CoAg3 (#187) by PBE => lattice parameter a 2.825 angstrom, cell length c 9.387 angstrom, calculated density 9.792 g/cm3, mean nearest-neighbour distance 2.766 angstrom, shortest Ag–X distance (X in the first shell) 2.747 angstrom, longest Ag bond length in the first coordination shell 2.971 angstrom
Rb2TeCl3I3 (#160) by PBEsol => conduction-band effective mass 0.44 m_0
Li2BaSrH6 (#123) by PBEsol => calculated density 3.537 g/cm3, mean nearest-neighbour distance 2.067 angstrom, lattice parameter a 3.856 angstrom, cell length c 7.731 angstrom, ⟨d⟩ from the H site to its 2 NNs 1.930 angstrom
TiIrSe4 (#10) by rVV10 => ⟨d⟩ from the Ti site to its 6 NNs 2.582 angstrom
Ti3GeO8 (#8) by PBEsol => volume per atom 11.2 A^3/atom
AgBiAsI (#160) by LDA => lowest zone-centre optic mode frequency (negative when imaginary) 52.62 cm-1
TaNb2WO8 (#2), uniaxial strain ε = -1% along [010] by PBEsol => density of states N(E) averaged over approximately E_F ± 0.4 eV 0.432 states/eV per atom, E_strained − E_unstrained 1.048 meV/atom, σ_uniaxial (tensile > 0) -3.026 GPa
GaAl2P2N (Imm2) by vdW-DF => B_0 88 GPa
ordered Sn0.5Ge0.5 (#44), +2% (010) biaxial strain by r2SCAN => E_strained − E_unstrained 7.043 meV/atom, direction-averaged in-plane stress σ_ip (positive for tension) 1.882 GPa
rock-salt LaTe, +1.5% equibiaxial strain in (110), other strain components zero by r2SCAN+rVV10 => density of states N(E) averaged over approximately E_F ± 0.2 eV 0.709 states/eV per atom, ⟨v_F⟩ 6.369 10⁵ m/s
ordered Ga0.5In1.5O3 (#8), +2.4% (001) biaxial strain by PBE => longest In bond length in the first coordination shell 2.569 angstrom, strain perpendicular to the (001) plane -1.206 %
TaO2Br (P4/mmm) by PBEsol (remark: doubtful) => conduction-band effective mass 0.36 m_0
CoNiCuAl3 (#6), -0.75% (010) biaxial strain by PBEsol => magnetic moment per atom 0.07 μB per atom
CoSn2 (#140), +3% (001) biaxial strain by PET-OMat-S (machine-learned potential) => volume per atom 19.4 A^3/atom [experimental value: unstrained CoSn2 (I4/mcm): volume = 18.42 Å³/atom (diffraction)]
RhCu (Cmmm) by r2SCAN+rVV10 => density of states N(E) averaged over approximately E_F ± 0.2 eV 1.207 states/eV per atom, ⟨v_F⟩ 3.640 10⁵ m/s
B1 LuS by PBE => B_0 107 GPa
InTi2S4I (#123) by PBE => volume per atom 27.2 A^3/atom
Bi2O3 (#43) by PBE0@PBE => calculated band-gap energy 3.27 eV [experimental value: Bi2O3 (P21/c): band gap = 2.8 eV (approximate)]
Co3Ni4Ag (P2/m) by optB88-vdW => magnetic moment per atom 0.92 μB per atom
HgCdSeTe (R3m), on the lattice of HgZnSeTe by PBE0 => calculated band-gap energy 1.06 eV
B2 HfCo (Pm-3m) by LDA => maximum spin magnetic moment on a single atom 0.000 μB
LuGa2AlO6 (#8) by PBEsol+D3(BJ) => E_f -2.71 eV atom⁻¹
CuCrO2 (#12) by PBEsol => magnetic moment per atom 0.00 μB per atom
Ga4TeSeS2, two-dimensional structure by LDA (remark: doubtful) => electron affinity 4.57 eV
ordered Sn0.75Ge0.25O2 (#25) by rigid-ion Morse (force field) => volume per atom 11.3 A^3/atom
MnAu2 (#139) by LDA => density of states N(E) averaged over approximately E_F ± 0.2 eV 0.322 states/eV per atom, spin polarization around the Fermi energy -2.33 %, maximum spin magnetic moment on a single atom 3.578 μB [experimental value: ordered moment = 3.04 μB (tetragonal, for Mn, 290 K)]
ordered W0.5Mo0.5O3 (#74), -1.5% (001) biaxial strain by r2SCAN => longest W bond length in the first coordination shell 1.883 angstrom, strain perpendicular to the (001) plane 1.996 %
NbTiO4 (#123), uniaxial strain ε = +1.6% along [001] by PBEsol => lattice parameter a 3.435 angstrom, cell length c 4.948 angstrom, calculated density 5.823 g/cm3, mean nearest-neighbour distance 2.116 angstrom, shortest Nb–X distance (X in the first shell) 2.118 angstrom, longest Nb bond length in the first coordination shell 2.118 angstrom
W (#229) by LDA => density of states N(E) averaged over approximately E_F ± 0.2 eV 0.475 states/eV per atom, ⟨v_F⟩ 8.424 10⁵ m/s, G_VRH 160.7 GPa, VRH-averaged elastic modulus E 416.0 GPa, elastic modulus C11 569.5 GPa, elastic modulus C12 220.6 GPa [experimental value: shear modulus = 160 GPa (298 K, annealed), Young's modulus = 407 GPa (wire), C11 = 512.6 GPa (single crystal, 293 K, ultrasonic), C12 = 198 GPa (bcc, single crystal, 298 K)]
KAg2CoO3 (Pnma) by PBE+U => lattice parameter a 9.253 angstrom, b-axis length 7.744 angstrom, cell length c 7.261 angstrom
YInAl2O6 (#164) by PBEsol => low-frequency dielectric constant 12.3
AgNi (#123) by LDA => density of states N(E) averaged over approximately E_F ± 0.2 eV 1.500 states/eV per atom, ⟨v_F⟩ 2.498 10⁵ m/s, spin polarization around the Fermi energy -45.65 %, maximum spin magnetic moment on a single atom 0.236 μB